Simulation summary

cubic CaNiSn (space group No. 198)
functional: r²SCAN
cell volume per atom: 23.6 Å³/atom

CoO2 (space group I-42d)
functional: r2SCAN+U
cell volume per atom: 19.0 Å³/atom
experiment: CoO2 (Cm): volume = 10.12 Å³/atom (diffraction)

orthorhombic LiMnN4Sr2 (space group No. 36)
functional: r²SCAN
net magnetic moment μ: 0.00 μB per atom

PbMnF4 (space group Fdd2)
functional: PBE+U
E_f: -2.81 eV per atom

monoclinic CoSeSi (space group No. 14)
functional: r²SCAN
cell volume per atom: 14.9 Å³/atom

trigonal Rb2HfF6 (rubidium hexafluorohafnate) (space group No. 164)
functional: HSE
cell volume per atom: 18.1 Å³/atom
experiment: volume = 17.43 Å³/atom (diffraction)

ScF3 (space group P63/m)
functional: the learned potential PET-MAD, at its own relaxed structure and not DFT's
MLIP-relaxed volume: 10.93 Å³/atom
formation energy calculated with a machine-learned force field (MLFF): -4.162 eV per atom
machine-learning force field (MLFF) energy above rival phases: 76 meV atom⁻¹
experiment: ScF3 (Pm-3m): volume = 16.15 Å³/atom (300 K, diffraction), formation enthalpy = -1629.2 kJ/mol (298 K)

trigonal Bi2Mg2Ra (space group No. 164)
functional: r2SCAN+rVV10
E_f: -0.74 eV per atom

FeAu(CN)3 (space group P-1)
functional: r²SCAN
E_f: 0.41 eV per atom

orthorhombic Au2Rb2Zn (space group No. 63)
functional: r²SCAN
cell volume per atom: 33.0 Å³/atom

Bi3O4I (space group P4/mmm)
functional: r²SCAN
electronic part of the relative permittivity at the r²SCAN level: 6.65

cubic AgAsCd (space group No. 216)
functional: r²SCAN
E_f: -0.04 eV per atom

MnRhSb (space group F-43m)
functional: r2SCAN+rVV10
remark: the magnetic order is undecided
net magnetic moment μ: 1.22 μB per atom
experiment: saturation moment per atom = 1.21 μB (C1_b half-Heusler)

LiPdO2 (space group C2/m), double counting: following, kelvin: 600
functional: PBEsol+DMFT at 600 K
magnetic-ion share of the DMFT DOS at the gap edge where that share is smaller (0 if gapless or if a wide band sets the gap): 52 %

orthorhombic K2MnO2 (space group No. 20)
functional: r²SCAN
E_f: -1.54 eV per atom

hexagonal NaSe (sodium diselenide) (space group No. 194)
functional: HSE
E_f: -0.93 eV per atom
experiment: formation enthalpy = -193.9 kJ/mol, or -1.005 eV/atom (reaction calorimetry in liquid ammonia)

tetragonal BeCoZr4 (space group No. 97)
functional: r²SCAN
remark: the magnetic order is undecided
net magnetic moment μ: 0.03 μB per atom

orthorhombic CFe4P3Sr2 (space group No. 38)
functional: r²SCAN
largest atomic magnetic moment: 2.04 Bohr magnetons
saturation magnetization: 0.00 T
unsigned degree of spin polarisation at EF: 0.0 %
energy of the lowest non-ferromagnetic order relative to the ferromagnetic state: -189 meV per magnetic atom

Li3V5O8 (space group R-3m)
functional: r2SCAN+U
remark: the magnetic order is undecided
net magnetic moment μ: 0.12 μB per atom

rhombohedral Be2F8HgTl2 (space group No. 166)
functional: r2SCAN+rVV10
net magnetic moment μ: 0.00 μB per atom

vacancy-ordered double perovskite cesium hexabromostannate
functional: HSE
computed Eg (direct): 2.36 eV
computed energy gap including spin-orbit interaction: 2.25 eV

orthorhombic Cu3NaO2 (space group No. 72)
functional: HSE
computed bandgap energy: 2.31 eV

monoclinic AlBe2Cl2F5 (space group No. 12)
functional: r²SCAN
cell volume per atom: 15.4 Å³/atom

orthorhombic FeO4Rb5 (space group No. 31)
functional: r²SCAN
largest atomic magnetic moment: 3.62 Bohr magnetons
saturation magnetization: 0.00 T
energy of the lowest non-ferromagnetic order relative to the ferromagnetic state: -2 meV per magnetic atom

cubic sodium selenoantimonate
functional: r2SCAN+rVV10
cell volume per atom: 25.6 Å³/atom
experiment: volume = 26.38 Å³/atom (diffraction)

rhombohedral ClLi3S4Sc2 (space group No. 166)
functional: HSE
computed bandgap energy: 2.64 eV

orthorhombic Bi4Pd5Pt (space group No. 25), spin-paired calculation
functional: r²SCAN
rigidity modulus: 16 GPa
E: 46 GPa

antifluorite Na2Se (space group Fm-3m)
functional: HSE
computed bandgap energy: 3.05 eV

KBaMnFeS4 (space group C2)
functional: r²SCAN
net magnetic moment μ: 0.00 μB per atom

Ga2S3 (space group P21/c)
functional: r2SCAN+D4
net magnetic moment μ: 0.00 μB per atom

tetragonal Co2MnNPd (space group No. 131)
functional: r²SCAN
cell volume per atom: 11.4 Å³/atom

hexagonal B4Os5Zn (space group No. 187)
functional: GGA-PBE
mass density: 15.60 g/cm^3
total DOS at the Fermi energy: 0.38 per eV per atom